Calculated properties

Compound	Symmetry	Case	Method	Remark	Result	experiment
L12 TiAl₃	-	Nb_{Ti} center, 1 in 8	DFT-r2SCAN	-	ΔE_sub 0.37 eV	-
NbMo2	P-3m1	(10-10) surface, 7.8 Å film	DFT (LDA)	-	electron work function 3.76 eV	-
Ag12Sn2BiSb	I4/mmm	-	DFT-r2SCAN	-	density of states within about 0.4 eV of the Fermi energy 0.275 states/eV per atom; formation energy referenced to the P4/mmm phases of Ag₆SnSb and Ag₆SnBi 0.664 meV atom⁻¹	-
ordered Si₀.₅Ge₀.₂₅Sn₀.₂₅	Ama2, No. 40	(1 0 0) facet, 8.0 Å film, hydrogen-capped	rev-vdW-DF2	-	computed direct gap Eg,dir 0.988 eV	-
BaAl₂Te₄	P4/nbm, No. 125	(1 0 0) facet, 4.2 Å film	BLYP+D3	-	computed direct gap Eg,dir 2.343 eV	-
triclinic CuWO₄	P1̄, No. 2	-	DFT-HSE06	not the ground state	volume per atom 11.4 Å³/atom	volume = 11.02 Å³/atom (diffraction)
Ta₄Nb₃C₇	R3̄m, No. 166	Ge_{C} center (site 2 of 4), 3.57% Ge	DFT-PBEsol	-	density of states within about 0.4 eV of the Fermi energy 0.331 states/eV per atom	-
Pt₂Sn₃	P6₃/mmc, No. 194	Cu_{Pt} center, 25% Cu	rev-vdW-DF2	-	density of states within about 0.4 eV of the Fermi energy 0.360 states/eV per atom	-
Ta₅WC₆	C2/m, No. 12	-	MS1	doubtful	density of states within about 0.4 eV of the Fermi energy 0.347 states/eV per atom	-
V₂Cr₂GaSe₈	Imm2, No. 44	(1 1 0) facet, 5.0 Å film	HSEsol	doubtful: this k-mesh is coarse for a metal	EA 5.21 eV	-
LaCo₂Ga₅	Immm, No. 71	(1 0 0) facet, 9.9 Å film	MS-B86bl	-	electron work function 4.13 eV	-
ordered Ba₀.₂₅Ca₀.₇₅Al₂	Cm, No. 8	Zn_{Al} center (site 2 of 4), 1 in 24	DFT-PBEsol	-	ΔE_sub 0.16 eV	-
TlFeSe₂	C2/m, No. 12	(1 0 0) facet, 10.3 Å film	r2SCAN+SOC	not the ground state; doubtful	density of states within about 0.2 eV of the Fermi energy 0.776 states/eV per atom	-
WSi	P4/nmm	(100) surface, 11.0 Å film	HISS	doubtful: it includes the strain energy of another functional's geometry	surface energy γ 3.61 J/m²	-
Y₂Zr₂O₇	C2/m, No. 12	(0 1 0) facet, 4.7 Å film	DFT-HSE06	-	EA 1.53 eV	-
Hf₃Zr₄N₇	R3, No. 146	O_{N} center (site 2 of 3), 1 in 14	MACE-MPA-0 (machine-learned potential)	-	ΔE_sub -1.42 eV	-